{"compound": "La2 Pd3 Sb4 Zn1", "space_group": "P-4m2", "method": "DFT-r2SCAN", "CIE 1976 lightness": 76, "CIELAB a*": 1, "b* coordinate in CIELAB colour space": 0.00, "CIELAB chroma": 1}
{"compound": "Rh3 Ta1 Zn2", "space_group": "P4/mmm", "method": "DFT-r2SCAN", "Ta 5d PDOS at E_F (states/eV/Ta atom)": 0.39, "Rh 4d PDOS at E_F (states/eV/Rh atom)": 0.32, "Zn 3d PDOS at E_F (states/eV/Zn atom)": 0.006}
{"compound": "Ba2 Ca1 Pt1 Sr1", "space_group": "P4/mmm", "method": "DFT-r2SCAN", "D(E_F) [per eV per atom]": 0.66}
{"compound": "Ta2NbRh3", "space_group": "P4/mmm", "method": "DFT-r2SCAN", "CIE 1976 lightness": 82, "CIELAB a*": -3, "b* coordinate in CIELAB colour space": 1, "CIELAB chroma": 3}
{"compound": "dicalcium cuprate", "space_group": "Immm", "method": "DFT-r2SCAN", "ratio of bulk to shear moduli (K/G)": 1.76, "compressional wave velocity [km/s]": 7.17, "transverse wave speed c_T [km/s]": 4.07, "Debye sound velocity v_D [km/s]": 4.53, "Debye temperature (Θ_D) [K]": 582, "κ_L,min [W m-1 K-1]": 1.6, "lab value": "Debye temperature = 513 K (polycrystal, calorimetric, heat capacity fit)"}
{"compound": "Au2 Ga2 Gd1 Zr1", "space_group": "P-6m2", "method": "DFT-r2SCAN", "magnitude of the Zr quadrupole coupling constant [MHz]": 7.15, "max. NQR freq. (Zr) [MHz]": 2.14, "principal EFG component V_zz at the Ga site [×10²¹ V/m²]": 6.66, "electric field gradient asymmetry η at the gallium nucleus": 0.00, "magnitude of the Ga quadrupole coupling constant [MHz]": 27.5, "max. NQR freq. (Ga) [MHz]": 13.8}
{"compound": "Nb2 O12 Y5", "space_group": "C2/m", "method": "DFT-r2SCAN", "electron DOS effective mass [m0]": 9.6, "effective density of states for electrons at T = 300 K [per cm³]": 7.5e+20, "CB1–CB2 separation within the CBM spin channel [eV]": 0.49, "hole effective mass [m0]": 4.3, "density of states effective mass of holes [m0]": 10, "valence-band effective DOS at 300 K [per cm³]": 8.2e+20}
{"compound": "Al2 Cu1 Mo1", "space_group": "Cmmm", "method": "DFT-r2SCAN", "ħω_p [eV]": 5.45, "rms Fermi velocity ⟨v_F²⟩^(1/2) [×10⁵ m/s]": 6.72, "electrical resistivity times electron MFP [×10⁻¹⁶ Ω m²]": 11.6, "lowest plasma frequency ω_p [eV]": 5.24, "largest principal value of ω_p [eV]": 5.69, "figure of merit ρλ along the optimal transport axis [×10⁻¹⁶ Ω m²]": 10.8}
{"compound": "Ca1 Fe1 Ga1 O4", "space_group": "Cmcm", "method": "r2SCAN+U", "average volume per atom [A^3/atom]": 13.0}
{"compound": "YRh2Ga3", "space_group": "Cmcm", "method": "DFT-r2SCAN", "nearest-neighbour Rh–Ga distance [Å]": 2.46, "nearest-neighbour Y–Ga distance [Å]": 2.98}
{"compound": "C8H15ClFNO4", "space_group": "P-1", "method": "r2SCAN+rVV10", "hole effective mass along a direction 10° from [110] [m0]": 10, "hole effective mass along a direction 24° from [1−11] [m0]": 31, "hole effective mass along a direction 18° from [1−1−1] [m0]": 43}
{"compound": "Cs1 Te2 Tl1", "space_group": "I4/mcm", "method": "r2SCAN+rVV10", "principal EFG component V_zz at the Te site [×10²¹ V/m²]": -47.5, "electric field gradient asymmetry η at the tellurium nucleus": 0.41}